Computed values

When B20 RuGe [P213] (+0.75% uniaxial strain along [001]) is calculated with DFT-PBEsol, the volume is 14.1 Å³ per atom.
We ran DFT-PBEsol on anticotunnite Li2O (-1.5% biaxial strain in the (100) plane) and found that its hole mass (harmonic mean over directions) is 1.470 m_e, its energy relative to the unstrained cell is 2.562 meV/atom and its mean in-plane stress, positive in tension is -2.921 GPa.
When Ag8In2SnPbSb4 [Cmmm] is calculated with SG4, the volume is 22.3 Å³ per atom.
When BaFe2As4O14 [C2/c] is calculated with DFT-PBEsol (remark: not the ground state), the density is 4.476 g/cm³, the mean distance to the nearest neighbour is 1.771 Å, the lattice constant a is 10.99 Å, the lattice constant b is 10.69 Å, the lattice constant c is 9.975 Å and the β of the conventional cell is 101.9 °.
When stannite-type Cu2ZnSnSe4 (+6.75% shear strain between [110] and [001]) is calculated with hybrid DFT (HSE06), the theoretical band gap is 0.51 eV. When unstrained Cu2ZnSnSe4 (tetragonal (kesterite or stannite), I-4) is measured, the band gap is 0.95 eV (300 K, spectroscopic ellipsometry).
When RuTiTaO6 [P42nm] is calculated with DFT (r2SCAN), the formation energy is -2.60 eV per atom.
We ran hybrid DFT (HSE06) on Ga2CS [P-4m2] (on the lattice of Al2CS) and found that its theoretical smallest direct gap is 2.732 eV and its hole mass (harmonic mean over directions) is 0.342 m_e.
When V3Cr3Ge2 [R32] (-1.6% biaxial strain in the (0001) plane) is calculated with PET-OMat-S (machine-learned potential), the energy relative to the unstrained cell is 8.062 meV/atom and the mean in-plane stress, positive in tension is -6.577 GPa.
We ran evGW0@PBEsol on TiGeSi2O8 [Pm] and found that its theoretical band gap is 4.08 eV.
When Ti6Ga2S [Fm-3m] is calculated with DFT (r2SCAN), the bulk modulus is 122 GPa.
When BaZnPb6 [P4/mmm] is calculated with hybrid DFT (HSE06), the density of states within about 0.2 eV of the Fermi level is 0.383 states/eV per atom.
When CaLiGe [P63/mmc] is calculated with DFT-PBEsol (remark: without LO-TO splitting), the highest zone-center phonon is 403 cm⁻¹.
When Hf2TiSiO8 [P2/m] (at 3 GPa) is calculated with HSE06+BSE, the binding energy of the lowest direct exciton is 0.529 eV and the refractive index at 589 nm with excitons is 2.204.
We ran DFT (r2SCAN) on Ru3Si4 [C2/m] (on the lattice of Ni3Si4) and found that its mean distance to the nearest neighbour is 2.286 Å and its mean distance from the Ru site to its first shell of neighbours is 2.532 Å.
We ran rev-vdW-DF2 on MnPdSeS3 [Cm] and found that its volume is 17.9 Å³ per atom.
When ordered ZrSe1.6Te0.4 [P3m1] (-3% biaxial strain in the (0001) plane) is calculated with optB88-vdW, the density of states within about 0.4 eV of the Fermi level is 0.230 states/eV per atom.